Simulation summary

Zr4Cr3N7 (C2/m), -3% uniaxial strain along [100], other dimensions held by LDA => calculated band gap 0.00 eV
TaNb4N5 (Cm), +3% biaxial strain in the (001) plane by r2SCAN => density of states within about 0.2 eV of the Fermi energy 0.058 states/eV per atom, energy difference ΔE with respect to the unstrained lattice 40.69 meV atom⁻¹, average of the two in-plane principal stresses (tension taken as positive) 19.16 GPa
ordered InAs0.5Sb0.5 (P-4m2, No. 115), same cell size and shape as In2PSb by r2SCAN => Hill shear modulus 24.98 GPa, isotropic Young's modulus in the Voigt–Reuss–Hill (VRH) scheme 66.16 GPa, C11 102.5 GPa, C12 34.01 GPa, C13 51.60 GPa, C33 84.69 GPa
ordered Sn0.25Si0.75O2 (C2, No. 5) by r2SCAN (remark: doubtful) => hole effective mass m_h* harmonically averaged over directions 4.211 m0
TiWO5 (Pmn2_1, No. 31), biaxially strained by +1.2% in the (001) plane by PBE => energy difference ΔE with respect to the unstrained lattice 2.454 meV atom⁻¹, average of the two in-plane principal stresses (tension taken as positive) 2.600 GPa
CoNiSi2 (Pmc2_1, No. 26), biaxially strained by +1.5% in the (010) plane by PET-OMAD-S (machine-learned potential) => cell volume per atom 11.8 A^3/atom
tetragonal silicon disulfide, biaxially strained by +1.6% in the (001) plane by PBE => lowest ω_opt(Γ) (< 0 if imaginary) 109.7 cm^-1, mean clamped-ion dielectric constant 5.007, mean long-wavelength refractive index 2.238, birefringence (n_e − n_o) 0.018
rock-salt lanthanum phosphide by PBE+D3 (remark: doubtful) => density of states within about 0.2 eV of the Fermi energy 0.111 states/eV per atom
PdAuSn4Sb4 (C222, No. 21) by MACE-MPA-0 (machine-learned potential) => E_f -0.09 eV atom⁻¹
niobium mononitride (Fm-3m, No. 225) by PBEsol => density of states within about 0.2 eV of the Fermi energy 0.451 states/eV per atom, mean Fermi velocity ⟨v_F⟩ 8.614 10⁵ m/s, Hill shear modulus 141.8 GPa, isotropic Young's modulus in the Voigt–Reuss–Hill (VRH) scheme 372.0 GPa, C11 719.9 GPa, C12 133.0 GPa [lab value: shear modulus = 165 GPa (Voigt average of elastic constants measured by neutron scattering), Young's modulus = 360 GPa (cubic, 298 K), C11 = 608 GPa (295 K, neutron scattering), C12 = 134 GPa (295 K, neutron scattering)]
dimercury dichloride (I4/mmm, No. 139) by r2SCAN+D3(BJ) => cell volume per atom 27.2 A^3/atom [lab value: volume = 27.35 Å³/atom (diffraction)]
tantalum phosphide (P-6m2, No. 187) by PBEsol => lowest ω_opt(Γ) (< 0 if imaginary) 347.1 cm^-1
SrPb3 (Pm-3m, No. 221), biaxially strained by +3% in the (111) plane by r2SCAN (remark: doubtful) => mean Fermi velocity ⟨v_F⟩ 5.252 10⁵ m/s
FeNi3 (Pm-3m, No. 221), same cell size and shape as FePd3 by PBE => ⟨d_NN⟩ 2.749 Å, mean distance d_avg of the 12 nearest atoms from the Ni site 2.749 Å
MgCd3S2Se2 (Amm2, No. 38), biaxially strained by +2.4% in the (010) plane by PBE+D3(BJ) => cell volume per atom 26.7 A^3/atom
hexagonal gallium(III) phosphide, ε_[11-20] = +1%, uniaxial by PBE => energy difference ΔE with respect to the unstrained lattice 0.857 meV atom⁻¹, uniaxial stress (tension positive) 1.293 GPa
face-centered cubic palladium by EAM (force field) => bulk modulus 195 GPa [lab value: bulk modulus = 180.8 GPa (300 K)]
hexagonal GST124 (R-3m, No. 166), strained +5.4% in shear between [11-20] and [1-100] by PBE => density of states within about 0.2 eV of the Fermi energy 0.380 states/eV per atom, energy difference ΔE with respect to the unstrained lattice 4.417 meV atom⁻¹, shear stress σ_s 0.758 GPa
AuInSTe (R3m, No. 160) by PBE => calculated density 6.601 g/cm³, ⟨d_NN⟩ 2.574 Å, cell parameter a 4.333 Å, length of lattice vector c 21.89 Å, average distance from the In site to its first coordination shell 2.465 Å
Li2FeTe2 (P-4m2, No. 115) by PBEsol (remark: not the ground state) => magnetic moment 0.80 μ_B/atom
LiAg2 (P-62m, No. 189) by MACE-MPA-0 (machine-learned potential) => C44 17.77 GPa
perovskite rubidium manganese trifluoride (Pm-3m, No. 221) by PBE+U => max. atomic spin moment m_s 4.560 Bohr magnetons
Ba3Al2Si2 (Immm, No. 71), biaxially strained by +3% in the (010) plane by LDA => density of states within about 0.2 eV of the Fermi energy 0.499 states/eV per atom
Cd2ZnSe3 (I-4m2, No. 119), biaxially strained by -1% in the (001) plane by PBE => strain component in the direction normal to (001) 1.266 %
fct iron platinum, biaxially strained by -0.5% in the (001) plane by LDA => spin polarization P close to the Fermi level -10.41 %, max. atomic spin moment m_s 2.644 Bohr magnetons, energy difference ΔE with respect to the unstrained lattice 0.830 meV atom⁻¹, average of the two in-plane principal stresses (tension taken as positive) -1.997 GPa [lab value: FePt (P4/mmm): ordered moment = 2.8 μB (for Fe, by neutron diffraction, on a bulk sample)]
BaCuP (P6_3/mmc, No. 194), ε_[0001] = +0.5%, uniaxial by vdW-DF => calculated band gap 0.00 eV
TaMoS3Se (P3m1, No. 156) by PBE+D3(BJ) => calculated density 6.702 g/cm³, ⟨d_NN⟩ 2.456 Å, cell parameter a 3.257 Å, length of lattice vector c 12.19 Å, mean distance d_avg of the 6 nearest atoms from the Ta site 2.510 Å
ZrGeSi4N8 (R3m), +2% biaxial strain in the (11-20) plane by GFN1-xTB (tight binding) => calculated band gap 1.42 eV
B2 MgAg (Pm-3m), -1.5% biaxial strain in the (111) plane by PBEsol (remark: without LO-TO splitting) => ω_max(Γ) 225 cm^-1
β-silicon nitride (P6_3/m, No. 176), ε_[1-100] = +1.2%, uniaxial by PBEsol => calculated minimum vertical band gap 4.261 eV [lab value: unstrained Si3N4 (cubic spinel, Fd-3m): band gap = 4.8 eV (powder, soft X-ray absorption and emission spectroscopy)]
K2ClBr (P4/mmm) by PBE (remark: without LO-TO splitting) => ω_max(Γ) 131 cm^-1
Au3Pd3Sn2 (Pm, No. 6) by PET-OMat-S (machine-learned potential) => cell volume per atom 18.0 A^3/atom